DFT results

Within HSE06@PBE, Cd5ZnSe6 [R3] is found to have a calculated band gap of 1.40 eV.

Within GGA-PBEsol, WC-type MoN is found to have a volume per atom of 9.9 Å^3/atom. When MoN (P63mc) is measured, the volume is 10.01 Å³/atom (diffraction).

Within GGA-PBE, trigonal TiNbAlC [P-3m1, trigonal] (under biaxial strain of -1.5% in the (0001) plane) is found to have an electronic density of states near the Fermi level (within about 0.2 eV) of 0.300 states/eV per atom, an elastic strain energy of 7.295 meV per atom and a mean biaxial stress (tension positive) of -5.450 GPa.

WZ InP was studied in GGA-PBEsol, where its G_Hill equals 31.93 GPa, its VRH Young's modulus equals 82.60 GPa, its single-crystal elastic constant C11 equals 113.0 GPa, its single-crystal elastic constant C12 equals 49.00 GPa and its single-crystal elastic constant C13 equals 36.45 GPa. Measurements on InP (F-43m) find a shear modulus of 34 GPa. Measurements on InP (zincblende, F-43m) find a Young's modulus of 92 GPa (single crystal, 300 K, any direction within (111) plane, derived from measured elastic constants, ultrasound velocity).

CdI2-type HfS2 was studied in GW (G₀W₀@PBE), where its calculated band gap equals 1.81 eV. When it is measured, the band gap is 1.96 eV.

Within MACE-MPA-0+D3(BJ) (machine-learned potential), high quartz (SiO2) (under biaxial strain of -1.5% in the (0001) plane) is found to have an elastic strain energy of 2.900 meV per atom and a mean biaxial stress (tension positive) of -2.248 GPa.

Within Stillinger-Weber (force field), cubic ZnS is found to have a G_Hill of 21.84 GPa, a VRH Young's modulus of 60.00 GPa and a structural energy difference relative to the R3m form of -0.01 meV per atom. Experiment gives it a shear modulus of 31.2 GPa (β) and a Young's modulus of 74.5 GPa (zinc blende).

trigonal HfSnS2Se2 [P3m1, trigonal] (P = 1 GPa) was studied in GW (G₀W₀@PBE), where its calculated direct band gap equals 1.979 eV.

Within PW91, monoclinic TaSi3C2Ge2 [Pm, monoclinic] is found to have a calculated band gap of 0.00 eV.

CsHgAs3O6 [R3] was studied in GGA-PBEsol, where its m_e* equals 1.03 m₀.

AlGaN2 [P3m1] (-0.5% uniaxial strain along [1-100]) was studied in LDA, where its volume per atom equals 10.7 Å^3/atom.

Pb2TiSnO6 [P4/mmm] was studied in B3LYP, where its calculated band gap equals 3.40 eV.

Within GGA-PBE, tetragonal La2ScGaO6 [P4/mmm, tetragonal] is found to have a m_e* of 0.63 m₀.

hexagonal ordered RuSn0.5Si0.5 [P-6m2, hexagonal] was studied in GGA-PBEsol, where its ρ equals 8.352 g/cm^3, its average nearest-neighbor distance equals 2.572 Å, its a-axis length equals 5.447 Å, its unit-cell edge length c equals 8.100 Å and its ⟨d_NN⟩ (Ru site, 10-fold coordination) equals 2.660 Å.

trigonal TiMoC [P3m1, trigonal] was studied in GGA-PBE, where its volume per atom equals 12.6 Å^3/atom.

tetragonal YSc4N5 [I4/m, tetragonal] was studied in LDA (remark: doubtful: it includes the strain energy of another functional's geometry), where its formation energy from the elements equals -2.23 eV atom⁻¹.

Within GGA-PBEsol, Al3Ga3N4As2 [Amm2] is found to have an a-axis length of 4.025 Å, a lattice parameter b of 3.203 Å, a unit-cell edge length c of 27.48 Å, a ρ of 4.649 g/cm^3, an average nearest-neighbor distance of 2.018 Å and a minimum first-shell coordination distance d_min of As of 2.432 Å.

Within GGA-PBE, orthorhombic NiCuSi2 [Pmn21, orthorhombic] is found to have an electronic density of states near the Fermi level (within about 0.2 eV) of 0.399 states/eV per atom.

monoclinic Ge4OS3 [Pm, monoclinic] (uniaxial strain ∥ [010]: -2.4%, transverse dimensions constant) was studied in rev-vdW-DF2, where its average nearest-neighbor distance equals 2.253 Å, its minimum first-shell coordination distance d_min of Ge equals 1.975 Å and its longest Ge–neighbour distance in the first coordination sphere equals 2.547 Å.

Within rigid-ion Morse (force field), Ba2ZrTiO6 [P4/mmm] (+3% biaxial strain in the (001) plane) is found to have an elastic strain energy of 23.12 meV per atom and a mean biaxial stress (tension positive) of 8.359 GPa.

Within GW (G₀W₀@PBE), rhombohedral Li2TaNbO6 [R3, rhombohedral] is found to have a calculated direct band gap of 5.124 eV.

monoclinic Hf2Sn2S7Te [Cm, monoclinic] was studied in LAK (remark: doubtful: it includes the strain energy of another functional's geometry), where its formation energy from the elements equals -1.02 eV atom⁻¹.

Within PBE+D3(BJ), trigonal HfVSSe3 [P3m1, trigonal] is found to have a volume per atom of 21.0 Å^3/atom.

orthorhombic TiNbGe2Si2 [F222, orthorhombic] (-2% strain applied along the [010] axis) was studied in GGA-PBEsol, where its electronic density of states near the Fermi level (within about 0.2 eV) equals 0.265 states/eV per atom, its elastic strain energy equals 6.047 meV per atom and its longitudinal stress in uniaxial tension (+) or compression (−) equals -6.538 GPa.

ScCdInO4 [R3m] was studied in LDA, where its volume per atom equals 13.3 Å^3/atom.

TlCdLaMoO6 [F-43m] was studied in GGA-PBE, where its formation energy from the elements equals -1.82 eV atom⁻¹.

cubic ordered AlSb0.75As0.25 [P-43m, cubic] was studied in GGA-PBE (remark: doubtful), where its static dielectric constant κ equals 13.4.

hexagonal ordered MnSe0.5Te0.5 [P-6m2, hexagonal] was studied in r²SCAN, where its formation energy from the elements equals -0.74 eV atom⁻¹.

4H-Ge (under biaxial strain of -3% in the (0001) plane) was studied in GGA-PBE, where its lowest optical-branch frequency at the BZ center (negative for an imaginary mode) equals 47.59 cm-1.

Within r²SCAN, Mg3ZnO4 [P4/mmm] (at 20 GPa) is found to have a static dielectric constant κ of 9.2.

HT-LiCoO2 (under biaxial strain of -1.5% in the (11-20) plane) was studied in GGA-PBEsol (remark: doubtful), where its calculated band gap equals 0.97 eV.

Within GGA-PBE, orthorhombic HfO2 [Pca21, orthorhombic] (-1% strain applied along the [100] axis) is found to have a hole conductivity effective mass (directional harmonic mean) of 1.843 m₀, an elastic strain energy of 1.159 meV per atom and a longitudinal stress in uniaxial tension (+) or compression (−) of -3.088 GPa.